Simulation summary

PW91 predicts that the (110) surface plane of FeCoNi2 [Pmmm] (8.0 Å film) (remark: doubtful: it includes the strain energy of another functional's geometry) has a surface energy of 2.28 J/m2.
MACE-MPA-0 (machine-learned potential) gives GaAl4N5 [Imm2] a bulk modulus of 192 GPa.
SevenNet-l3i5+D3(BJ) (machine-learned potential) gives a sheet of tungsten disulfide [P63/mmc] (4 layers) a cleavage energy of 0.56 J/m2.
LDA predicts that cubic calcium titanate [Pm-3m] has a volume of 11.1 Å³/atom. Experimentally, CaTiO3 (Pnma) has a volume of 11.18 Å³/atom (diffraction).
r²SCAN gives a (110) film of TiFe (about 12 Å thick, with Ru for the outermost Fe) a density of states within about 0.2 eV of the Fermi level of 0.529 states/eV per atom.
revPBE gives the neutral Vac_O defect (next to 1 Si) in magnesium metasilicate [C2/m] (30-atom cell, from the pure elements) (remark: doubtful: it includes the strain energy of another functional's geometry) a defect formation energy of 5.33 eV.
PBEsol predicts that HfTi3O8 [C222] has a lattice constant a of 5.400 Å, a lattice constant b of 9.845 Å and a lattice constant c of 5.407 Å.
SCAN predicts that the Se_N defect in iron mononitride [I-4m2] (under +2.4% of biaxial strain in the (001) plane, 25% Se) has a density of states within about 0.4 eV of the Fermi level of 0.691 states/eV per atom.
r²SCAN gives La3YTa2Nb2O16 [C2] a density of 6.730 g/cm³, a mean distance to the nearest neighbour of 1.974 Å, a lattice constant a of 7.876 Å, a lattice constant b of 11.36 Å, a lattice constant c of 7.239 Å and a β of the conventional cell of 93.95 °.
r²SCAN predicts that the (11-20) surface plane of copper chromium diselenide [R3m] (7.4 Å film) has a work function of 5.00 eV.
PW91 gives the (11-20) surface of Fe2Ni2AsP [R-3m] (5.6 Å film) a density of states within about 0.2 eV of the Fermi level of 0.848 states/eV per atom, a spin polarisation near the Fermi level of -36.86 % and a largest spin moment on one atom of 2.256 μB.
r²SCAN predicts that Cl substituting for Te in wurtzite CdTe [P63mc] (1 in 18) (remark: doubtful: it includes the strain energy of another functional's geometry) has a substitution energy of 0.48 eV.
PBEsol predicts that LaBiScAlO6 [R3] has a density of 7.137 g/cm³, a mean distance to the nearest neighbour of 2.025 Å, a lattice constant a of 5.522 Å, a lattice constant c of 13.63 Å, a mean distance from Bi to its 6 nearest neighbours of 2.412 Å and a mean distance from La to its 6 nearest neighbours of 2.523 Å.
LDA gives the (100) surface of ZrO2 [P42/nmc] (7.1 Å film) a mean distance to the nearest neighbour of 2.005 Å, a distance between the film's outermost nuclei of 5.643 Å and a shortest distance between two atoms of 1.987 Å.
PBEsol gives the (10-11) surface plane of OsPt4 [R-3m] (4.8 Å film) a surface energy of 2.21 J/m2.
r²SCAN predicts that a neutral As vacancy (next to 3 Al and 1 In) in In2Al4P3As3 [Cm] (36-atom cell) (remark: doubtful: the moment doesn't fit the electron count, so bands are partly filled on this k-mesh) has a net spin moment of the cell of 0.894 μB and a largest spin moment on one atom of 0.058 μB.
PBE predicts that the (0001) surface plane of hexagonal germanium dioxide (13.4 Å film) has a surface energy of 0.48 J/m2.
r2SCAN+rVV10 predicts that the (100) surface plane of Fe2PtPd [I4/mmm] (5.7 Å film) has a density of states within about 0.2 eV of the Fermi level of 0.780 states/eV per atom, a spin polarisation near the Fermi level of -61.62 % and a largest spin moment on one atom of 3.338 μB.
r²SCAN predicts that ZnGa2S4 [I-42m] has an energy of formation of -0.89 eV/atom.
HSE06@PBE predicts that a sheet of 3R-gallium selenide (1 layer) has an ionization energy of 6.30 eV. Experiment gives GaSe (P-6m2) an ionisation energy of 5.4 eV (ultraviolet photoemission in ultrahigh vacuum).
PET-OMat-S (machine-learned potential) predicts that the (100) surface plane of AlCu [C2/m] (12.9 Å film) has a surface energy of 0.75 J/m2.
WC predicts that the (010) surface plane of FeCo2Pt3 [C2/m] (3.8 Å film) has a calculated band gap of 0.00 eV.
r²SCAN gives the (100) surface plane of C54-titanium disilicide (4.8 Å film) a work function of 3.90 eV. Experimentally, TiSi2 (Fddd) has a work function of 3.95 eV.
r2SCAN+rVV10 predicts that the neutral Vac_W defect (next to 1 Se, 5 Te and 2 W) in W2Mo2SeTe7 [Pm] (24-atom cell) has a mean outward shift of the defect site's first shell of neighbours of 0.040 Å and a largest shift of a host atom of 0.485 Å.
MACE-MPA-0 (machine-learned potential) gives the (11-20) surface plane of NiCu2Al [P3m1] (5.3 Å film) a surface energy of 1.42 J/m2.
LDA predicts that the neutral Vac_N defect in Ti2CN [R-3m] (28-atom cell) has a density of states within about 0.4 eV of the Fermi level of 0.302 states/eV per atom.
PBEsol gives the neutral Vac_Se defect in pyrite palladium diselenide (24-atom cell, Pd-rich) a defect formation energy of 0.72 eV.
HSE06@PBE gives Zn2GaIn3O8 [R-3m] a calculated band gap of 2.76 eV.
PBE gives a (100) film of WGeSi (about 8 Å thick, with C for the outermost Ge) a work function of 4.70 eV.
LDA gives tin(II) iodide [R-3m] a shear modulus (Hill average) of 7.54 GPa, a Young's modulus (Hill average) of 19.65 GPa, an elastic constant C11 of 31.19 GPa, an elastic constant C12 of 12.08 GPa, an elastic constant C13 of 10.65 GPa and an elastic constant C33 of 22.68 GPa.
CHGNet 0.3.0 (machine-learned potential) predicts that the (10-10) surface plane of HfZrN2 [R-3m] (4.6 Å film) has a surface energy of 1.38 J/m2.
PBEsol gives the neutral Vac_Si defect (site 1 of 2) in YSi2TaO8 [I-4] (24-atom cell) a net spin moment of the cell of 3.999 μB and a largest spin moment on one atom of 0.569 μB.